cubic SrY2O4 (Fd-3m, cubic); PBEsol; static permittivity: 14; vs measured: SrY2O4 (Pnma): static permittivity 15.4 (polycrystal, microwave measurement at 11 GHz)
monoclinic Ca2InSbO6 (C2/m, monoclinic), ε_biax = -1.6% in the (100) plane; r2SCAN; static permittivity: 26
CdHgZn3Te5 (Imm2); PBEsol (remark: doubtful); static permittivity: 14
β-Ge3N4 (P63/m, hexagonal), at 5 GPa; r2SCAN+D3(BJ)-ATM; static permittivity: 9; vs measured: Ge3N4 (amorphous): static permittivity 8 (CVD film)